{"compound": "Cs2SrMnI6", "space_group": "Fm-3m", "method": "LDA", "net spin moment [μB/atom]": 0.50}
{"compound": "Ba2IrNiO6", "space_group": "Fm-3m", "method": "TPSS", "net spin moment [μB/atom]": 0.50}
{"compound": "TaNiCo", "space_group": "P63/mmc", "system": "lattice fixed to that of TaIrCo", "method": "LDA", "net spin moment [μB/atom]": 0.00}
{"compound": "Sc2VZnN", "space_group": "P4/mmm", "method": "HSE06", "net spin moment [μB/atom]": 0.41}
{"compound": "AgCoIn2Bi2", "space_group": "F222", "method": "PBEsol+SOC", "net spin moment [μB/atom]": 0.13}
{"compound": "Ti2Au3", "space_group": "C2/m", "method": "HSE06", "net spin moment [μB/atom]": 0.63}
{"compound": "FeIr7", "space_group": "Fm-3m", "method": "r2SCAN+rVV10", "remark": "not the ground state", "net spin moment [μB/atom]": 0.53}
{"compound": "Hf3Fe2CoPt6", "space_group": "C2/m", "method": "HISS", "net spin moment [μB/atom]": 0.59}
{"compound": "Ca2CoO3", "space_group": "Immm", "method": "LDA", "net spin moment [μB/atom]": 0.22}
{"compound": "TiVPd8", "space_group": "P4/m", "method": "MS-PBEl", "net spin moment [μB/atom]": 0.20}
{"compound": "L12 MnNi3", "space_group": "Pm-3m", "system": "uniaxial [001] strain of -1%", "observed": "unstrained MnNi3 (Cu3Au(L1_2) type, ordered, Pm-3m): saturation moment per atom 1.1 μB (extrapolated to 0 K, highest reported value)", "method": "LDA", "net spin moment [μB/atom]": 1.07}
{"compound": "Mn2FeGa", "space_group": "P4/mmm", "observed": "Mn2FeGa (tetragonal Heusler (D0_22-type), I4/mmm): saturation moment per atom 0.1775 μB (5 K, magnetometry)", "method": "WC", "net spin moment [μB/atom]": 1.44}
{"compound": "VTe2", "space_group": "P-3m1", "method": "LDA", "net spin moment [μB/atom]": 0.00}
{"compound": "full-Heusler CrCo2Al", "system": "biaxial ε∥ = +1%, (001) plane", "observed": "unstrained CrCo2Al (Fm-3m): saturation moment per atom 0.388 μB (at 4.2 or 5 K)", "method": "optB88-vdW", "net spin moment [μB/atom]": 0.75}
{"compound": "RhO2F6", "space_group": "P-1", "system": "under 8 GPa pressure", "method": "r2SCAN+D3(BJ)", "net spin moment [μB/atom]": 0.11}
{"compound": "VFeSb", "space_group": "P63/mmc", "method": "OFR2", "remark": "doubtful", "net spin moment [μB/atom]": 0.50}
{"compound": "Ni5Ag", "space_group": "P4/mmm", "method": "PBEsol", "net spin moment [μB/atom]": 0.48}
{"compound": "Sc6Co4NiPd", "space_group": "I4/mmm", "method": "HSE12", "net spin moment [μB/atom]": 0.15}
{"compound": "Ba2MnO2Cl2", "space_group": "I4/mmm", "system": "on the lattice of Sr2MnO2Cl2", "method": "PBEsol+SOC", "net spin moment [μB/atom]": 0.65}
{"compound": "Co2AgAl", "space_group": "P3m1", "system": "under uniaxial strain of +2% in the [1-100] direction, other dimensions fixed", "method": "r2SCAN", "net spin moment [μB/atom]": 0.92}
{"compound": "NiPtF6", "space_group": "R-3", "observed": "saturation moment per atom 0.136 μB (LiSbF6 type, 4.2 K, magnetization vs 1/H)", "method": "TASK", "net spin moment [μB/atom]": 0.25}
{"compound": "Ba2RuCdO6", "space_group": "C2/m", "method": "PBEsol", "net spin moment [μB/atom]": 0.20}
{"compound": "TaV2C3", "space_group": "P-6m2", "method": "r2SCAN", "net spin moment [μB/atom]": 0.38}
{"compound": "FeBe3", "space_group": "P4/mmm", "method": "rVV10", "remark": "not the ground state", "net spin moment [μB/atom]": 0.00}
{"compound": "Co2Pt2Al", "space_group": "C2/m", "method": "optB88-vdW", "net spin moment [μB/atom]": 0.61}
{"compound": "manganese(II) oxide", "space_group": "P63mc", "method": "HSE06", "remark": "not the ground state", "net spin moment [μB/atom]": 2.50}
{"compound": "ilmenite nickel(II) titanate", "system": "under uniaxial strain of -1.5% in the [0001] direction, other dimensions fixed", "observed": "unstrained NiTiO3 (R-3): saturation moment per atom 0.446 μB (in a saturating field, 1.5 K, pulsed-field magnetisation)", "method": "B3LYP", "remark": "not the ground state", "net spin moment [μB/atom]": 0.40}
{"compound": "Sc4HfZrCo6", "space_group": "I4/mmm", "method": "r2SCAN", "net spin moment [μB/atom]": 0.22}
{"compound": "Mn8SeTe7", "space_group": "P3m1", "method": "rVV10", "remark": "not the ground state", "net spin moment [μB/atom]": 2.46}
{"compound": "GdSnN", "space_group": "P4/nmm", "system": "under 1 GPa pressure", "method": "WC", "net spin moment [μB/atom]": 2.19}
{"compound": "Fe6Co2NiSi3", "space_group": "Imm2", "method": "PBEsol", "net spin moment [μB/atom]": 1.23}
{"compound": "InGeCrF6", "space_group": "P3", "system": "uniaxial [11-20] strain of -1.5%", "method": "LDA", "net spin moment [μB/atom]": 0.33}